Calculated properties

Calculations on tetragonal Mn₇Pd₉(1 1 1) surface (I4/mmm) with RPBE yield a RPBE-calculated hydrogen adsorption energy ΔE_H* of -0.33 eV. With r²SCAN, we obtain for Ru2Nb3O10 (Pna21) a ρ of 6.29 g/cm^3, a decomposition energy ΔEd (compound minus competing phases) of 13 meV per atom, a cohesive energy (E_coh) of 6.33 eV per atom and a DOS at the Fermi level of 0.17 per eV per atom. Calculations on cubic Zr₃TiO(3 1 0) surface (Pm3̄m) with r²SCAN+rVV10 yield a workfunction of 3.30 eV. Calculations on rhombohedral bismuth(III) telluride (R3̄m) with HSE06+D3 yield a net magnetic moment μ of 0.00 μ_B/atom. Calculations on CuNbO3 (C2/m) with r²SCAN yield a ρ of 4.93 g/cm^3, a decomposition energy ΔEd (compound minus competing phases) of 32 meV per atom and a cohesive energy (E_coh) of 5.91 eV per atom. Calculations on V4Pd2C3 (P-3m1) with r²SCAN yield a ρ of 7.69 g/cm^3, a decomposition energy ΔEd (compound minus competing phases) of 39 meV per atom, a cohesive energy (E_coh) of 6.02 eV per atom and a DOS at the Fermi level of 0.62 per eV per atom. Calculations on NaCrSnO4 (Pmc21) with r²SCAN yield a largest atomic magnetic moment of 2.45 μB, a magnetic polarization J of 0.00 T and a lowest energy among non-FM spin configurations, referenced to FM of -1 meV per magnetic atom. As measured, Mg2PN3 (Cmc21) has a band gap of 5.0 eV (powder, diffuse reflectance). Calculations on Mg2PN3 (Cmc21) with HSE yield a computed bandgap of 5.11 eV. Calculations on a V(In)⁰ center in rhombohedral K₇Sc₂In₇O₁₆ (R3m) with r²SCAN yield a vacancy-induced Δμ_tot of 1 μB. Calculations on triclinic GaVO₃ (P1̄) with r²SCAN+U yield a modulus of elasticity in shear of 70 GPa and a Young's modulus of 185 GPa. Experiment gives Mn2CrSbO6 (P21/c) a volume of 10.63 Å³/atom (300 K, diffraction). Calculations on double perovskite Mn₂CrSbO₆ with r²SCAN+U yield a volume of 10.6 Å³ per atom. Calculations on trigonal Cr₂TiN₂H (P3̄m1) with r²SCAN yield a volume of 8.8 Å³ per atom. With r²SCAN+rVV10, we obtain for tetragonal Ba₄SnAs₄ (P4₂/nmc) a ρ of 5.10 g/cm^3, a decomposition energy ΔEd (compound minus competing phases) of 24 meV per atom and a cohesive energy (E_coh) of 3.92 eV per atom. Calculations on tetragonal Mg₂Cd₅Be₃S₁₀ (I4̄) with HSE yield a heat of formation of -1.02 eV per atom. With r²SCAN+rVV10, we obtain for rhombohedral Ta₂BSe₂ (R3̄m) a modulus of elasticity in shear of 45 GPa and a Young's modulus of 114 GPa. Calculations on G-phase MnAl₁₂ with r²SCAN yield a heat of formation of -0.07 eV per atom. Calculations on monoclinic CrNb₁₀VAsTe₁₅ (Pm) with r²SCAN yield a ρ of 7.39 g/cm^3, a decomposition energy ΔEd (compound minus competing phases) of 62 meV per atom, a cohesive energy (E_coh) of 4.42 eV per atom and a DOS at the Fermi level of 0.42 per eV per atom. With HSEsol, we obtain for Sr2MgHfO5 (Ima2) a net magnetic moment μ of 0.00 μ_B/atom. With r²SCAN, we obtain for triclinic K₃Ba(CN₂)(OCN)₃ (P1) a heat of formation of -1.02 eV per atom. Measurements on PbO2 (P42/mnm) find a cohesive energy of 3.34 eV per atom (heats of formation). Measurements on PbO2 (plattnerite, P42/mnm) find a density of 9.42 g/cm³ (natural mineral). Calculations on trigonal lead(IV) oxide (P3̄m1) with r²SCAN yield a ρ of 8.73 g/cm^3 and a cohesive energy (E_coh) of 3.65 eV per atom. With r²SCAN, we obtain for trigonal WPt₃ (P3̄m1) a volume of 15.4 Å³ per atom. With HSEsol, we obtain for monoclinic EuAg₃MgIr₃(SO₄)₈ (C2/m) (remark: the magnetic order is undecided) a largest atomic magnetic moment of 6.81 μB and a magnetic polarization J of 0.14 T. Calculations on monoclinic CuAg₃Zn₂ (C2/m) with r²SCAN yield a ρ of 9.42 g/cm^3, a decomposition energy ΔEd (compound minus competing phases) of 65 meV per atom, a cohesive energy (E_coh) of 2.57 eV per atom and a DOS at the Fermi level of 0.26 per eV per atom. Calculations on orthorhombic La₃Zn₃As₃N₂ (Pmmn) with r²SCAN+rVV10 yield a net magnetic moment μ of 0.00 μ_B/atom. With r²SCAN+U, we obtain for triclinic GdYBi₂₂Cu₈O₄₈ (P1) (remark: the magnetic order is undecided) a largest atomic magnetic moment of 6.87 μB, a magnetic polarization J of 0.07 T and a lowest energy among non-FM spin configurations, referenced to FM of 0.0 meV per magnetic atom. Calculations on thiospinel CuTi₂S₄ with r²SCAN yield a ρ of 3.84 g/cm^3, a decomposition energy ΔEd (compound minus competing phases) of -25 meV per atom, a cohesive energy (E_coh) of 4.94 eV per atom and a DOS at the Fermi level of 0.46 per eV per atom. Calculations on rhombohedral MgGa₂Te₄ (R3̄m) with derived from HSE06, and from the study of doping limits (r²SCAN+rVV10, against HSE06's band edges) yield an energy span from the hole-doping limit to the electron-doping limit of 0.63 eV. Calculations on the (0001) surface of Rh2PtSn (R-3m) (sites: 2) with the study of adsorption in the RPA (on RPBE's orbitals and structures) yield an E_top − E_other for CO (RPA, most favorable other site) of 0.04 eV. Calculations on orthorhombic TlBa₄In₃O₁₀ (Pma2) with r²SCAN yield a ρ of 6.76 g/cm^3, a decomposition energy ΔEd (compound minus competing phases) of 2 meV per atom and a cohesive energy (E_coh) of 4.74 eV per atom. With r²SCAN, we obtain for tetragonal Sc₆GaN₆ (I4/mmm) a volume of 11.8 Å³ per atom. With r²SCAN, we obtain for orthorhombic Li₃NbSe₄(1 0 0) surface (Pna2₁) a specific surface energy of 0.22 J m-2. With r²SCAN, we obtain for SrMg2P2 (P-3m1) a B0 of 58 GPa.